Formula, Symmetry, System, Theory, Remark, Result, observed
Rb2LaReN4, I-4, constrained to the K2LaReN4 lattice, HSEsol, -, calculated minimum direct band gap 2.903 eV, -
Ta5WMn4, P4/mmm, -, DFT (r2SCAN), -, electronic DOS in a window of about ±0.2 eV centered on the Fermi energy 0.461 states/eV per atom, -
Sn3Te, I-4, -, DFT (PBEsol), -, electronic DOS in a window of about ±0.4 eV centered on the Fermi energy 0.543 states/eV per atom, -
MgLi4P2, Cmmm, -, rev-vdW-DF2, -, ΔEf -0.4 eV atom⁻¹, -
NbAg2, Immm, -, vdW-DF2, without LO-TO splitting, highest optical phonon frequency at Γ 148 1/cm, -
WTiS4, Cm, -, DFT (LDA), -, calculated band-gap energy 0.0 eV, -
ZrV2C, Cmcm, -, DFT (r2SCAN), -, cell volume per atom 13 A^3/atom, -
YScZnIn, P-43m, -, vdW-DF3-opt2, -, electronic DOS in a window of about ±0.4 eV centered on the Fermi energy 0.711 states/eV per atom, -
CBr3F, Pnma, 3 GPa, rVV10, -, cell volume per atom 22 A^3/atom, -
RuCoSi, P4/nmm, under biaxial strain of +3% in the (001) plane, DFT (PBEsol), -, cell volume per atom 12 A^3/atom, -
Ir3Pd5, P4/mmm, -, SevenNet-l3i5 (machine-learned potential), -, compression modulus 219 GPa, -
PbSrSTe, R3m, -, DFT (r2SCAN), -, elastic stiffness constant C13 31.79 GPa; elastic stiffness constant C33 65.61 GPa; elastic stiffness constant C44 33.79 GPa; polycrystalline Poisson's ratio ν (Hill average) 0.264; longitudinal wave velocity of the polycrystalline aggregate 3.574 km s⁻¹; polycrystalline transverse sound velocity 2.023 km s⁻¹, -
Sn2Mg2SSe3, P3m1, -, SCAN0, -, calculated band-gap energy 2.2 eV, -
AgCu2PbSe4, I-42m, -, SevenNet-l3i5 (machine-learned potential), -, elastic stiffness constant C44 12.89 GPa; polycrystalline Poisson's ratio ν (Hill average) 0.409; longitudinal wave velocity of the polycrystalline aggregate 3.247 km s⁻¹; polycrystalline transverse sound velocity 1.272 km s⁻¹; θD^el 146.2 K, -
Ti3Pt12Cu, P4/mmm, constrained to the Mn3Pt12Cu lattice, DFT (PBEsol), -, calculated band-gap energy 0.0 eV, -
Ga2SeTe2, R-3m, -, DFT (LDA), -, electronic DOS in a window of about ±0.2 eV centered on the Fermi energy 0.403 states/eV per atom; G_Hill 14.55 GPa; Young's modulus (Voigt–Reuss–Hill average) 39.75 GPa; elastic stiffness constant C11 85.59 GPa; elastic stiffness constant C12 42.34 GPa; elastic stiffness constant C13 39.71 GPa, -
AsS, C2/c, 3 GPa, HSE06+D3, -, calculated band-gap energy 2.0 eV, "AsS (α-realgar, P21/c) at ambient pressure: band gap 2.4 eV"
FePt3Ni12, P4/mmm, constrained to the FeCo3Ni12 lattice, DFT (r2SCAN), -, electronic DOS in a window of about ±0.4 eV centered on the Fermi energy 0.959 states/eV per atom; spin polarization near EF -63.48 %; largest atomic spin magnetic moment 2.999 Bohr magnetons, -
Li2O, Pnma, at 16 GPa, rigid-ion Morse (force field), -, cell volume per atom 7 A^3/atom, Li2O (Fm-3m) at ambient pressure: volume 8.18 Å³/atom (diffraction)
Hg7Al, Fm-3m, -, DFT (r2SCAN), -, cell volume per atom 25 A^3/atom, -
Fe3GaCd2, P4/mmm, constrained to the Fe3GaAl2 lattice, DFT (r2SCAN), doubtful: it relaxed to a cell whose proportions differ from the given one's by over 8%, calculated band-gap energy 0.0 eV, -
Be3N2, P63/mmc, "+3% biaxial strain in the (0001) plane, other dimensions held", hybrid DFT (HSE06), -, mean NN distance 1.705 Å; shortest N–X distance (X in the first shell) 1.666 Å; distance from N to its farthest first-shell neighbor 1.846 Å, -
CaLa3Pt2Si2, P1, -, DFT (r2SCAN), -, calculated band-gap energy 0.0 eV, -
W4Cr9, R-3m, under biaxial strain of -1.6% in the (0001) plane, DFT (r2SCAN), -, cell volume per atom 13 A^3/atom, -
IrCu4Ag, P3m1, +2% uniaxial deformation along [11-20], DFT (r2SCAN), -, cell parameter a 2.644 Å; unit-cell parameter c 12.86 Å; density 11.65 g cm⁻³; mean NN distance 2.552 Å; shortest Ir–X distance (X in the first shell) 2.627 Å; distance from Ir to its farthest first-shell neighbor 2.927 Å, -
LuGe, Cmcm, -, hybrid DFT (HSE06), -, cell volume per atom 21 A^3/atom, -
MgPd3, P63/mmc, -, PET-OMat-S (machine-learned potential), -, cell volume per atom 16 A^3/atom, -
InSc3N4, R3m, under biaxial strain of +1.2% in the (0001) plane, DFT (PBEsol), -, conduction-band effective mass 0.30 m_0, -
Sc3RhGaAl2SnGe, Ima2, -, DFT (PBEsol), -, cell volume per atom 18 A^3/atom, -
Ga3Al5N7As, P3m1, -, hybrid DFT (HSE06), doubtful: it includes the strain energy of another functional's geometry, ΔEf -0.9 eV atom⁻¹, -
BAl2P2As, P3m1, -, DFT (r2SCAN), -, conduction-band effective mass 0.18 m_0, -
Cs3Na3Sb2, P3m1, -, MACE-MPA-0 (machine-learned potential), -, ΔEf -0.4 eV atom⁻¹, -